First-principles data

PtRh₄Si₂ [R-3m, rhombohedral] | HSE | volume per atom: 14.1 A^3/atom
AgTi [Fd-3m, cubic] | GGA-PBEsol (remark: doubtful: the cell isn't fully relaxed) | volume per atom: 16.9 A^3/atom [measured: AgTi (P4/mmm): volume 17.17 Å³/atom (diffraction)]
B-type scandium oxide [C2/m, monoclinic] | HSE | volume per atom: 11.0 A^3/atom [measured: Sc2O3 (Ia-3): volume 11.80 Å³/atom (diffraction)]
CuLa₂N₃ [Immm, orthorhombic], +1.2% equibiaxial strain in (100) | HSE | volume per atom: 15.1 A^3/atom
C₄H₆N₂O₄ [P-1, triclinic] | r²SCAN+D3(BJ) | volume per atom: 8.7 A^3/atom [measured: volume 9.08 Å³/atom (150 K, diffraction)]
SnSi7C3Ge5 [R3m] | PET-MAD-S 1.6 (machine-learned potential) | volume per atom: 17.7 A^3/atom
CrMoTa₄ [Amm2, orthorhombic] | r²SCAN | volume per atom: 16.5 A^3/atom
Pb₅Sn₂Te₇ [Immm, orthorhombic], Immm chemical order, 29% hetero-pairs | r²SCAN | volume per atom: 34.2 A^3/atom
MnSnTe₄Tl₂ [I-42m, tetragonal] | r²SCAN | volume per atom: 33.3 A^3/atom [measured: volume 31.72 Å³/atom (175 K, diffraction)]
MoPt2 [Immm] | PET-OMAD-S (machine-learned potential) | volume per atom: 14.9 A^3/atom [measured: volume 15.06 Å³/atom (diffraction)]
Fe₂MnNi [P4/mmm, tetragonal], -0.8% equibiaxial strain in (001) | GGA-PBEsol (remark: doubtful) | volume per atom: 10.4 A^3/atom
dicobalt boride (Co₂B) [I4/mcm, tetragonal] | HSE | volume per atom: 8.7 A^3/atom [measured: volume 8.85 Å³/atom (diffraction)]
GaPd₅Sn [P4/mmm, tetragonal] | GGA-PBEsol | volume per atom: 15.9 A^3/atom
Gd₂Mn₂O₇ [C2/m, monoclinic] | GGA-PBEsol | volume per atom: 14.4 A^3/atom
RuTi₃ [Fm-3m, cubic], at 7.5 GPa | r²SCAN | volume per atom: 15.1 A^3/atom
AlO₃Ti [Pnma, orthorhombic], +1.5% axial strain in the [010] direction | GGA-PBEsol | volume per atom: 9.0 A^3/atom
Sc2SO5 [P1], at 5 GPa | r²SCAN | volume per atom: 11.6 A^3/atom
Mo₃Nb₅ [P4/mmm, tetragonal], at 5 GPa | r²SCAN | volume per atom: 16.6 A^3/atom
Fe₃Hf₄Zn [P4/mmm, tetragonal] | SevenNet-l3i5 (machine-learned potential) | volume per atom: 16.2 A^3/atom
Al₄CuEu₂Pt [Amm2, orthorhombic] | HSE | volume per atom: 21.3 A^3/atom
Br₂LiO₄Sb₃ [Amm2, orthorhombic], -2% equibiaxial strain in (100) | HSE | volume per atom: 17.0 A^3/atom
YAuSi [P63/mmc] | OFR2 | volume per atom: 20.2 A^3/atom [measured: YAuSi (P63mc): volume 20.03 Å³/atom (diffraction)]
SbAlPAs [Cm] | r²SCAN | volume per atom: 24.3 A^3/atom
AsBiCdO₅ [P-1, triclinic], -3% equibiaxial strain in (001) | MACE-MPA-0 (machine-learned potential) | volume per atom: 14.8 A^3/atom
Ba₂CuPt₃Sn₄ [P-4m2, tetragonal], at 1 GPa | GGA-PBEsol | volume per atom: 23.2 A^3/atom
PN2Br5 [P1] | rev-vdW-DF2 | volume per atom: 31.3 A^3/atom
Hf₃PtS₂Se₆ [P2/m, monoclinic], +1% axial strain in the [010] direction | HSE06+D3 | volume per atom: 24.0 A^3/atom
Au₄Ca₃Nb [P4/mmm, tetragonal] | PET-MAD-S 1.6 (machine-learned potential) | volume per atom: 21.8 A^3/atom
HfO₁₀Ti₂Zr₂ [R3m, rhombohedral] | SevenNet-0 (machine-learned potential) | volume per atom: 10.5 A^3/atom
In₅Ta₄Zn [P4/mmm, tetragonal] | r²SCAN | volume per atom: 19.5 A^3/atom
FeS₄V₄ [I4/m, tetragonal] | PET-OMat-S (machine-learned potential) | volume per atom: 14.0 A^3/atom
Ta3Nb4Co6 [R-3m], -1.5% biaxial strain in the (0001) plane | GGA-PBEsol | volume per atom: 13.6 A^3/atom